Simulation summary

| Formula | Symmetry | Case | expt. | Theory | Remark | Result |
|---|---|---|---|---|---|---|
| 1T-S2Ti | P-3m1 | - | band gap = 0.3 eV (give or take 0.1, an indirect gap, at an unstated temperature, by angle-resolved photoemission, on a nearly stoichiometric sample) | HSE06+D3(BJ) | - | calculated widest gap near the Fermi level 0.423 eV; calculated gap between filled and empty levels 0.423 eV |
| BGe5N8 | P1 | two solute atoms far from each other | - | HISS | doubtful: the moment doesn't fit the electron count, so bands are partly filled on this k-mesh | calculated widest gap near the Fermi level 3.104 eV; calculated gap between filled and empty levels 0.000 eV; net spin moment of the cell 1 μB; largest spin moment on one atom 0.609 μB |
| HgTl2F2 (mercury thallium fluoride) | I4/mmm | - | - | HSE06 | - | calculated widest gap near the Fermi level 1.464 eV; calculated gap between filled and empty levels 1.464 eV |
| LiLa2FeO6 (lithium lanthanum iron oxide) | R-3 | - | - | evGW0@r2SCAN | not the ground state | calculated widest gap near the Fermi level 3.009 eV; calculated gap between filled and empty levels 3.009 eV |
| Cs3MnCl5 | I4/mcm | neutral Cl interstitial, 36-atom cell | - | HSE06 | doubtful | calculated widest gap near the Fermi level 2.186 eV |
| Pt3Se4Te2 | - | isolated sheet | - | HSE06 | - | calculated widest gap near the Fermi level 1.532 eV; calculated gap between filled and empty levels 1.532 eV |
| GeSc2Se4 | R3m | S_Se (site 1 of 4), 1 in every 16 substituted | - | HSE06 | - | calculated widest gap near the Fermi level 0.442 eV; calculated gap between filled and empty levels 0.442 eV |
| Al2AsGa4P5 | P3m1 | neutral V_Ga (site 2 of 4), supercell size: 36 atoms | - | r2SCAN | doubtful | calculated widest gap near the Fermi level 1.090 eV |